DFT results

GGA-PBEsol gives La₄Sb₃ in I4/mmm, #139 an atomic volume of 32.9 Å^3/atom. When La4Sb3 (I-43d) is measured, the volume is 32.08 Å³/atom (diffraction).

HSE predicts that CdAlGe₃Si₃AsS in R3m, #160 has a theoretical energy band gap of 1.16 eV.

r2SCAN+rVV10 gives Mg₂AlN₂ in P3̄m1, #164 a bulk modulus B_0 of 95 GPa.

r2SCAN+rVV10 predicts that (SF₃)(BF₄) (trifluorosulfonium tetrafluoroborate) in R3m, #160 has a formation enthalpy of -2.37 eV/atom. Experimentally, (SF3)(BF4) (phase not stated) has a formation enthalpy of -2025 kJ/mol (298 K).

r²SCAN predicts that ordered Tl₂Hg₀.₅Zn₂.₅Te₄ in C2, #5 has a density ρ of 7.24 g/cm3, a ΔE vs. competing phases of 43 meV/atom and an E_coh of 2.32 eV/atom.

r²SCAN predicts that ScTi₃Mo₃ in R3̄, #148 has a root-mean-square band velocity at E_F of 2.43 10⁵ m/s, an a-axis plasma energy ħω_p of 3.02 eV, a ħω_p,b of 3.02 eV and a ħω_p,c of 2.84 eV.

r²SCAN predicts that ScMgB₄ in P6/mmm, #191 has an atomic volume of 9.8 Å^3/atom.

r²SCAN gives LiGaSi₅As₆ in P31m, #157 an atomic volume of 23.0 Å^3/atom.

HSE gives BiVO₄ (bismuth orthovanadate) in P2₁/c, #14 a theoretical minimum vertical gap between the valence and conduction bands of 3.71 eV.

HSE predicts that ZnGa₂SnN₄ in P4̄2m, #111 (temperature: 300, grain: 20) has a highest principal lattice thermal conductivity at 300 K from the Peierls–Boltzmann equation with the HSE06 hybrid functional of 77.71 W/m·K, a κ_L,avg (300 K, isotopically pure, BTE, HSE06) of 91.66 W/m·K, a Γ_4ph/Γ_total of heat-carrying modes (300 K, BTE, HSE06) of 3.8 %, a MFP below which phonons contribute 50% of κ_lat at 300 K (HSE06, BTE) of 244.4 nm, a κ_L along a at 300 K (HSE06, BTE) of 77.71 W/m·K and a bb component of the lattice thermal conductivity tensor at 300 K (BTE with HSE06 force constants) of 77.71 W/m·K.

r²SCAN predicts that NaGdMnTiO6 in Pc has a magnetic moment of 0.00 μB per atom.

r²SCAN gives Na₂Li₂NbO₄ in P2/c, #13 a G-modulus of 19 GPa and an E of 52 GPa.

r²SCAN gives Sm3Cu2O6 in I4/mmm a ΔR between polarizations at 633 nm of 11 points, an average interband ε_2 from 800 to 2500 nm of 0.0, a mean absorption cross section per unit volume of a small sphere in water at wavelengths from 700 to 1350 nm of 19.7 μm² per μm³ and a mean absorption cross section per unit volume of a small sphere in water at wavelengths from 400 to 700 nm of 4.6 μm² per μm³.

r2SCAN with spin-orbit coupling predicts that CrKr2F10 in R-3m has a r²SCAN spin-splitting energy ΔE at the VBM of 0.000 meV, a r²SCAN linear spin-splitting constant α_VBM of 0.00 eV Å, a Rashba-like share of the spin pattern at the top of the valence band (r2SCAN meta-GGA) of 0.00 %, a conduction-band-edge spin splitting calculated with r²SCAN of 0.000 meV and a coefficient of the k-linear term in the conduction-band-edge spin splitting calculated with r2SCAN of 0.00 eV Å.

r²SCAN gives a (211)-oriented surface of Fe₂CoRu in Fm3̄m, #225 an electron work function of 4.23 eV.

r²SCAN predicts that BeGa₂O₄ in P2₁/m, #11 has a G-modulus of 53 GPa and an E of 144 GPa.

HSE gives Rb2SnTe3 in P-1 a theoretical minimum vertical gap between the valence and conduction bands of 2.11 eV, a theoretical E_gap with SO coupling of 1.76 eV, a density ρ of 4.04 g/cm3 and a ΔE vs. competing phases of -12 meV/atom.

r²SCAN predicts that CaLa(O₂)₂F in Cm, #8 has a formation enthalpy of -2.67 eV/atom.

r2SCAN+rVV10 gives the (0001) surface of SnBi2Sb2 in R-3m an electron work function of 4.16 eV.

HSE06+D3 gives BaGeAs2 in C2/c a formation enthalpy of -0.65 eV/atom.

r2SCAN+U gives NbMoO₄ in P2/c, #13 a density ρ of 5.91 g/cm3 and a ΔE vs. competing phases of -60 meV/atom.

HSE gives Zr2TiN4 in Pnma a theoretical energy band gap of 1.89 eV.

LDA predicts that BeGa2GeN4 in P-42m (compare: mixture) has a V_0 (LDA) of 10.00 Å^3/atom and a LDA-calculated formation enthalpy ΔH_f at 0 K of -0.817 eV/atom.

r2SCAN+rVV10 gives SiS₂ (silicon(IV) sulfide) in P2₁/c, #14 an atomic volume of 22.9 Å^3/atom. Experiment gives SiS2 (I-42d) a volume of 21.34 Å³/atom (diffraction).

GGA-PBEsol predicts that LaZnSi in P-6m2 has a formation enthalpy of -0.66 eV/atom.

r²SCAN predicts that TiNb₃ in R3̄m, #166 has a ΔE vs. competing phases of 24 meV/atom and an electronic DOS g(E_F) of 1.35 per eV per atom.

HSE predicts that Cs2CdGeTe4 in C2 has a theoretical energy band gap of 1.57 eV.

r²SCAN gives WC-type osmium monoboride a formation enthalpy of -0.26 eV/atom.

r²SCAN gives PdScTe in Pnma, #62 a magnetic moment of 0.00 μB per atom.

r²SCAN gives a (011̄5)-oriented surface of La₂YMg₂ in R3̄m, #166 an electron work function of 3.14 eV.

r²SCAN gives NbMoCH in I4̄m2, #119 a magnetic moment of 0.00 μB per atom.

r²SCAN gives Li₃Zr₃Se₄S₂ in Fddd, #70 a photon-energy span of the hyperbolic band of 0.78 eV, a chroma √(a*² + b*²) of 4, a perceptual lightness L* of 52, an a* of 3, a b* (yellowness/blueness) of -3 and a minimum plasma energy over polarizations of 1.80 eV.